We ran DFT (PBEsol) on Fe3GaB (#221) (spins alternating (111) planes) and found that its magnetic moment per atom is 0.0 μB per atom. We ran HSE06@PBE on In4GaAlN6 (#156) (+2% uniaxial strain along [11-20]) and found that its theoretical direct gap Eg,dir is 1.292 eV. We ran DFT-LDA on BaMnSb2 (#139) and found that its largest atomic spin magnetic moment is 3.409 Bohr magnetons. Experimentally, it has an ordered moment of 3.95 μB (for Mn, at 4 K, by neutron diffraction, on a single crystal). When Li2GeTeO6 (#146) (on the lattice of Li2ZrTeO6) is calculated with DFT (PBE) (remark: doubtful), the average high-frequency dielectric constant is 5.476 and the long-wavelength refractive index n∞ averaged over polarisation directions is 2.340. When Ti4CoNi3Si4 (#6) is calculated with DFT (PBEsol), the ΔEf is -0.9 eV/atom. We ran r2SCAN meta-GGA on MgFeTe2 (#115) (remark: not the ground state) and found that its largest atomic spin magnetic moment is 3.445 Bohr magnetons. We ran DFT (PBEsol) on antifluorite dilithium selenide (#225) and found that its min. optical phonon freq. at Γ (imag. as negative) is 288.1 cm⁻¹. We ran DFT (PBE) on YSc2InN4 (#139) (-3% uniaxial strain along [110]) and found that its lattice constant a is 4.630 Å, its cell parameter along the c axis is 9.399 Å, its crystal density is 5.766 g/cc, its mean nearest-neighbor separation is 2.315 Å, its min. In–1NN distance is 2.315 Å and its distance from In to its farthest first-shell neighbor is 2.360 Å. When LaS (Fm-3m) (on the lattice of YS) is calculated with r2SCAN+rVV10, the mean density of states in a window of roughly ±0.2 eV centred on EF is 0.434 states/eV per atom and the average Fermi velocity is 8.703 10⁵ m/s. We ran DFT (PBE) on Be2Ta (Fd-3m) (at 12 GPa) and found that its cell volume per atom is 11 Å3/atom. We ran DFT (PBE) on ordered Mg0.5Zn0.5Se (#156) and found that its static dielectric constant is 9. We ran PBE+U on EuPt2Ge2 (#14) and found that its cell volume per atom is 20 Å3/atom. When FeOCl (P2/c) (-1.5% uniaxial strain along [100], other dimensions held) is calculated with HSE03, the theoretical band gap is 2.6 eV. In the lab, unstrained FeOCl (Pmmn) shows a band gap of 1.9 eV. When AgCo3InBi (#187) is calculated with DFT (PBE), the theoretical band gap is 0.0 eV. When ordered Cs0.5Rb0.5CaI3 (#123) is calculated with PET-OMat-S+D3(BJ) (machine-learned potential), the cell volume per atom is 45 Å3/atom. We ran r2SCAN meta-GGA on CuAuO2 (#166) (at 8 GPa) and found that its cell volume per atom is 11 Å3/atom. When MoO3 (Cmcm) is calculated with DFT-LDA (remark: doubtful: the gap is so narrow that the bands may be crossed or inverted), the theoretical direct gap Eg,dir is 0.867 eV. When MoO3 (orthorhombic alpha-MoO3, Pnma) is measured, the smallest direct gap is 3.2 eV (nanostructure, diffuse reflectance spectroscopy). When a 2D slab of GeBi2Te4 is calculated with GLLB-SC, the theoretical band gap is 0.9 eV. We ran r2SCAN meta-GGA on a 2D slab of HfS2 (hafnium(IV) sulfide) and found that its electron affinity χ is 5.0 eV. When LiMo3S6 (#164) is calculated with PET-OMat-S (machine-learned potential) (remark: doubtful: it includes the strain energy of another functional's geometry), the ΔEf is -0.7 eV/atom. When B2 MgY (#221) (started as Pmma) is calculated with RPBE, the incompressibility is 40 GPa. Experimentally, MgY (Pm-3m) has a bulk modulus of 42 GPa (Voigt average from measured stiffnesses). We ran MACE-MPA-0 (machine-learned potential) on ordered Sc5Ge1.5Si1.5 (#189) and found that its incompressibility is 78 GPa. We ran DFT (PBE) on EuPd2Ge2 (#129) (-0.75% biaxial strain in the (110) plane) and found that its lattice constant a is 4.371 Å, its cell parameter along the c axis is 10.21 Å, its crystal density is 8.690 g/cc, its mean nearest-neighbor separation is 2.673 Å, its min. Eu–1NN distance is 3.290 Å and its distance from Eu to its farthest first-shell neighbor is 3.386 Å. When NiSb2O6 (P-31m) (on the lattice of NiAs2O6) is calculated with DFT-LDA, the largest atomic spin magnetic moment is 1.514 Bohr magnetons. Experimentally, unstrained NiSb2O6 (P42/mnm) has an ordered moment of 1.6 μB (for Ni, 1.5 K, neutron powder diffraction). We ran MACE-MPA-0 (machine-learned potential) on Cs2MnCl6 (Fm-3m) and found that its G_Hill is 5.06 GPa, its polycrystalline Young's modulus (Hill) is 12.02 GPa, its single-crystal elastic constant C11 is 13.59 GPa, its single-crystal elastic constant C12 is 2.83 GPa, its single-crystal elastic constant C44 is 4.86 GPa and its polycrystalline Poisson's ratio ν (Hill average) is 0.188. We ran r2SCAN+D4 on Sb2Te3 (diantimony tritelluride) (#166) (+1% biaxial strain in the (0001) plane) and found that its cell volume per atom is 33 Å3/atom. When unstrained Sb2Te3 (R-3m) is measured, the volume is 31.24 Å³/atom (diffraction). We ran DFT-LDA on InCrBr3 (P21/c) (-1.5% biaxial strain in the (001) plane) and found that its magnetic moment per atom is 0.8 μB per atom. We ran DFT (PBE) on MgHg2N2 (P-3m1) and found that its mean density of states in a window of roughly ±0.2 eV centred on EF is 0.463 states/eV per atom. When Sr2TiSnO6 (#87) (+3% uniaxial strain along [001], other dimensions held) is calculated with DFT (PBE), the me* is 0.54 mₑ. We ran vdW-DF-C09 on ordered In0.5Ga1.5O3 (#8) (+3.6% biaxial strain in the (100) plane, other dimensions held) and found that its hole eff. mass (directional harmonic avg.) is 4.978 mₑ. We ran DFT (PBEsol) on a 2D slab of CdSnO2 and found that its electron affinity χ is 3.1 eV. When CuF2 (copper difluoride) (#61) (-0.5% uniaxial strain along [100]) is calculated with rVV10, the cell volume per atom is 11 Å3/atom. In the lab, unstrained CuF2 (P21/c) shows a volume of 11.57 Å³/atom (diffraction).